DFT results

We ran HSE06 on ramsdellite TiO₂ and found that its volume is 11 Å3/atom. In the lab, it shows a volume of 11.43 Å³/atom (diffraction).
We ran r²SCAN+rVV10 on CsZr3Te2 [P4/nmm] and found that its volume is 38 Å3/atom.
When Ba4 Hf1 O12 Pt2 Ti1 [R3̄m] is calculated with r²SCAN+rVV10, the volume is 13 Å3/atom.
When Lu1 O3 Y1 [P6₃/mmc] is calculated with r²SCAN+rVV10, the elastic shear modulus is 67 GPa and the Young's modulus E is 177 GPa.
When the Pd1 Sb1 Y1 (100) surface [Pnma] is calculated with r²SCAN+rVV10, the surface formation energy is 1.5 J/m^2.
When the Ni2 Ta1 Te3 (101̄) surface [P2₁/m] is calculated with RPBE, the adsorption energy of atomic sulfur at the GGA-RPBE level is 1.44 eV.
When Rb4NaTiWO3F9 [Pm] is calculated with r²SCAN, the volume is 17 Å3/atom.
We ran r²SCAN on the K2 N8 Ta5 (001) surface [P2/m] and found that its surface formation energy is 0.3 J/m^2.
When the (21-30) surface of MoTe [P63/m] is calculated with r²SCAN, the surface formation energy is 0.0 J/m^2.
We ran r²SCAN on the B1 Ni3 (301) surface [Pnma] (no spin) and found that its surface formation energy is 2.7 J/m^2.
We ran PBEsol on the low-temperature LaIr₂Si₂ (105) surface and found that its surface formation energy is 1.8 J/m^2.
We ran r²SCAN+rVV10 on Se2 Ti1 Zr2 [I4/mmm] and found that its maximum atomic magnetic moment μ_max is 0.99 μB, its magnetisation μ0M is 0.00 T, its absolute value of the spin polarization at EF is 0.00 % and its energetic preference for ferromagnetism over the lowest-lying alternative ordering is -47 meV per magnetic atom.
We ran HSE06, as a correction to r²SCAN+rVV10 on the Bi1 Na1 O4 Ti1 (100) surface [P2/c] and found that its IP_HSE06 is 5.67 eV and its depth of the HSE06 conduction band minimum below the vacuum level is 2.13 eV.
We ran r²SCAN on As1 Ba1 O3 [P2₁/c] and found that its B0 is 35 GPa.
When Ag3 Bi1 Cs6 Ta2 Te12 [Fddd] is calculated with r²SCAN+rVV10, the volume is 40 Å3/atom.
We ran r²SCAN+U on Ni4 O27 V9 [P1̄] and found that its volume is 11 Å3/atom.